Computed values

ThRuGa2 (P21/m) by r²SCAN -> abs. cross section per particle volume (small sphere in water, 400–700 nm) 10 μm²/μm³, abs. cross section per particle volume (small sphere in water, 700–1350 nm) 4.2 μm²/μm³
Ni2RhSn (C2/m) by r²SCAN -> ρλ along the worst axis 18.2 ×10⁻¹⁶ Ω m², current spin polarization 57 %
scandium vanadate (Cmcm) by GW (G₀W₀@r²SCAN) -> calculated smallest direct gap 5.25 eV, quasiparticle weight at the valence band maximum 0.74, quasiparticle weight at the conduction band minimum 0.75; vs measured: ScVO4 (I41/amd): optical gap = 3.49 eV (77 K, lowest band of the luminescence excitation spectrum)
NiGaSn (F-43m) by r²SCAN -> modulus of elasticity in shear 46.5 GPa, E 122 GPa, Poisson ratio 0.31, D_calc 7.95 g cm⁻³, K 109 GPa, A^U 0.00
NiPdV2O8 (P-3m1) by r²SCAN+U -> calculated smallest direct gap 1.65 eV
C10H2Ag4O8 (P21/c) by HSE06 -> calculated bandgap 3.37 eV
Y6Ge2AsS3 (C2/m) by r²SCAN -> absolute value of the nuclear quadrupole coupling constant of arsenic 15.7 MHz, position of the highest-frequency peak in the arsenic NQR spectrum 8.16 MHz
CsK(H6TeO6)(SO4) (P21/c) by r²SCAN -> O 2p orbital occupancy per atom 5.0, band center ε_2p − E_VBM of occupied O states -2.67 eV
YFeGe (I4/mmm) by r²SCAN -> reflectance at 450 nm 39 %, reflectance at 550 nm 42 %, reflectance at 633 nm 44 %, reflectance at 650 nm 45 %
TaNi9In2 (P4/mmm) by r²SCAN -> DOS(EF) 0.55 per eV per atom
LiAuF5 (P-1) by r²SCAN -> heat of formation -1.73 eV atom⁻¹
ordered SrMg0.5Zn1.5Au2 (P-4m2) by r²SCAN -> imaginary dielectric function ε2 (interband only) at 3 eV 4.4, imaginary dielectric function ε2 (interband only) at 5 eV 4.7